Calculated properties

Cu₂SnTe₃ (Imm2), +0.8% equibiaxial strain in (001) by PET-MAD-S 1.6 (machine-learned potential) -> volume 28.9 Å³ per atom
YIrGa5 (P4/mmm) by DFT-LDA -> volume 17.3 Å³ per atom
ScAl₂N₃ (P6̄m2), uniaxial strain ∥ [11̄00]: -0.75% by MACE-MPA-0 (machine-learned potential) -> volume 11.1 Å³ per atom
Ti₅Ir (Cmmm) by DFT (r2SCAN) -> volume 16.2 Å³ per atom
CsLaO₂ (P6₃/mmc) by r2SCAN+D4 -> volume 21.0 Å³ per atom
CoAu₅ (Cmmm) by HISS (remark: not the ground state) -> volume 16.9 Å³ per atom
Pb₂BiNbO₆ (P4/mmm) by hybrid DFT (HSE06) -> volume 15.1 Å³ per atom
BaPbF₆ (R3̄m) by DFT (r2SCAN) -> volume 15.9 Å³ per atom [measured: volume 15.08 Å³/atom (diffraction)]